Crystal & Symmetry & Case & experimental value & Theory & Remark & Result \\
\hline
Sn3SiO8 & C2/m & +1% biaxial strain in the (001) plane & - & r2SCAN meta-GGA & - & lattice constant a 9.209 Å; unit cell dimension b 6.227 Å; cell length c 4.616 Å; crystal density 6.427 g/cm^3; avg. NN distance r_NN 1.904 Å; minimum first-shell distance around Sn 1.998 Å \\
wurtzite aluminium arsenide & P63mc, hexagonal & - & AlAs (F-43m): static permittivity 10.06 (300 K) & DFT (PBEsol) & - & total (electronic + ionic) dielectric constant 11.5 \\
tetragonal Mn2OSe & P-4m2, tetragonal & - & - & PET-OMat-S (machine-learned potential) & - & atomic volume 19.5 Å³/atom \\
scheelite zirconium orthogermanate & - & under uniaxial strain of +1.5% in the [001] direction & - & SevenNet-l3i5 (machine-learned potential) & - & strain energy per atom 1.539 meV per atom; tension-positive uniaxial stress 2.994 GPa \\
tetragonal W2Hf4SiGeO16 & P-4m2, tetragonal & - & - & DFT (PBEsol) & - & crystal density 8.348 g/cm^3; avg. NN distance r_NN 1.839 Å; lattice constant a 6.667 Å; cell length c 6.437 Å; ⟨d_NN⟩ (W site, 4-fold coordination) 1.858 Å \\
hexagonal ScAsSe2Te2 & P-6m2, hexagonal & - & - & PBE+D3(BJ) & - & atomic volume 24.9 Å³/atom \\
monoclinic TaPb2ScO6 & C2/m, monoclinic & - & TaPb2ScO6 (Fm-3m): highest zone-centre phonon 830 cm⁻¹ (Raman scattering) & PET-OMat-S (machine-learned potential) & without LO-TO splitting & highest Γ-point phonon frequency 780 cm⁻¹ \\
monoclinic NiPdSi2 & P21/m, monoclinic & biaxially strained by -1.5% in the (001) plane & - & DFT (PBEsol) & - & lattice constant a 7.779 Å; unit cell dimension b 3.350 Å; cell length c 8.020 Å; crystal density 7.057 g/cm^3; avg. NN distance r_NN 2.313 Å; minimum first-shell distance around Si 2.271 Å \\
tetragonal ZrSnGe2 & P-4m2, tetragonal & - & - & DFT (PBE) & without LO-TO splitting & highest Γ-point phonon frequency 224 cm⁻¹ \\
GaN (gallium mononitride) & - & biaxially strained by +1.5% in the (0001) plane & - & DFT (PBEsol) & - & strain energy per atom 6.489 meV per atom; average in-plane stress (tensile positive) 6.088 GPa \\
HfZrNb2O8 & P-4m2 & -1.5% biaxial strain in the (001) plane & - & DFT-LDA & - & theoretical E_gap 0.00 eV \\
monoclinic Pb2GeSi5 & Cm, monoclinic & - & - & r2SCAN meta-GGA & doubtful & D(E) averaged from about 0.2 eV below to about 0.2 eV above E_F 0.066 states/eV per atom \\
In5GaTe4Se2 & - & sheet & - & DFT (PBEsol) & - & lattice constant a 4.144 Å; unit cell dimension b 21.42 Å; avg. NN distance r_NN 2.676 Å; vertical distance between the top and bottom atoms 5.694 Å; minimum first-shell distance around Se 2.474 Å; maximum first-shell Se–neighbour separation r_max 2.670 Å \\
WS2 & P63/mmc & -2.4% biaxial strain in the (0001) plane & WS2 (P63/mmc): size of the birefringence 1.31 (roughly, optically negative, for light of 1,550 nm, by spectroscopic ellipsometry, on exfoliated multilayer flakes); unstrained WS2 (3R, R3m): electronic permittivity 19 (in the basal plane, 298 K, derived from reflectance at 0.83 um); unstrained WS2 (layered, uniaxial, P63/mmc): refractive index 2.44 (at 1550 nm, along c, spectroscopic ellipsometry) & PBE+D3(BJ) & - & lowest ω_opt(Γ) (< 0 if imaginary) 30.72 cm⁻¹; mean high-frequency relative permittivity 11.53; zero-frequency electronic refractive index (directional average) 3.396; n_e − n_o -1.067 \\
HfMn6Sn6 & P6/mmm & no spin & - & DFT-LDA & doubtful & D(E) averaged from about 0.4 eV below to about 0.4 eV above E_F 1.752 states/eV per atom \\
monoclinic HfSi3O8 & C2/m, monoclinic & - & - & DFT (PBE) & - & total (electronic + ionic) dielectric constant 33.6 \\
monoclinic TiZr2HfO8 & Pm, monoclinic & - & - & DFT (PBEsol) & - & atomic volume 11.1 Å³/atom \\
rhombohedral AsRuO3 & R3m, rhombohedral & biaxially strained by -1.6% in the (0001) plane & - & DFT (PBEsol) & - & atomic volume 12.7 Å³/atom \\
tetragonal Pt3Nb4P8 & P-4m2, tetragonal & - & - & r2SCAN meta-GGA & - & D(E) averaged from about 0.4 eV below to about 0.4 eV above E_F 0.424 states/eV per atom \\
tetragonal OsMnSr2O6 & P4/mmm, tetragonal & - & - & DFT (PBE) & - & atomic volume 12.2 Å³/atom \\
hexagonal Zr4C3Si & P63/mmc, hexagonal & - & - & PET-MAD-S 1.6 (machine-learned potential) & - & c44 131.0 GPa; isotropic Poisson ratio (VRH) 0.243; v_L (polycrystal) 7.197 km/s; transverse acoustic velocity v_T in polycrystalline form 4.192 km/s; elastic Debye temperature θ_D 564.3 K \\
rhombohedral barium metatitanate & - & biaxially strained by +0.8% in the (10-10) plane & unstrained BaTiO3 (R3m): volume 12.84 Å³/atom (diffraction) & DFT (PBE) & - & atomic volume 13.7 Å³/atom \\
GeS & - & sheet & - & SevenNet-0 (machine-learned potential) & doubtful: it relaxed to a cell whose proportions differ from the given one's by over 8%; without LO-TO splitting & highest Γ-point phonon frequency 228 cm⁻¹ \\
monoclinic Pd2PtCoSi4 & Pm, monoclinic & - & - & PET-OMat-S (machine-learned potential) & - & formation energy -0.56 eV per atom \\
orthorhombic AgRh3B4 & Pmm2, orthorhombic & under uniaxial strain of +1.5% in the [001] direction & - & AM05 & - & theoretical E_gap 0.00 eV \\
rhombohedral TaVCSi & R3m, rhombohedral & - & - & DFT-LDA & - & formation energy -0.44 eV per atom \\
tetragonal AlLaSi & I41md, tetragonal & - & a = 4.308, c = 14.662 Å (body-centered tetragonal, LaPtGe-type, powder x-ray diffraction) & DFT-LDA & - & lattice constant a 4.245 Å; cell length c 14.55 Å; crystal density 4.916 g/cm^3; avg. NN distance r_NN 2.688 Å \\
willemite-II Si3N4 & I-43d & - & Si3N4 (P63/m): volume 10.42 Å³/atom (diffraction) & DFT (PBEsol) & - & atomic volume 9.6 Å³/atom \\
orthorhombic Zr2SrBaO6 & Amm2, orthorhombic & +1% [001] uniaxial strain, lateral dimensions fixed & - & DFT (PBEsol) & doubtful & hole effective mass m_h* harmonically averaged over directions 1.353 m_e \\
trigonal Al2W3Hf3C4 & P3m1, trigonal & - & - & SevenNet-l3i5 (machine-learned potential) & - & G_H 43.58 GPa; Young's modulus (Voigt–Reuss–Hill average) 120.4 GPa; c11 229.5 GPa; c12 137.7 GPa; c13 141.1 GPa; c33 221.1 GPa \\
monoclinic MoReO5 & Cc, monoclinic & biaxially strained by +1% in the (100) plane & - & MACE-MPA-0 (machine-learned potential) & - & strain energy per atom 1.731 meV per atom; average in-plane stress (tensile positive) 2.183 GPa \\
cubic RuAgPd2 & Fm-3m, cubic & - & - & DFT (PBEsol) & - & magnetic moment per atom 0.65 μ_B/atom \\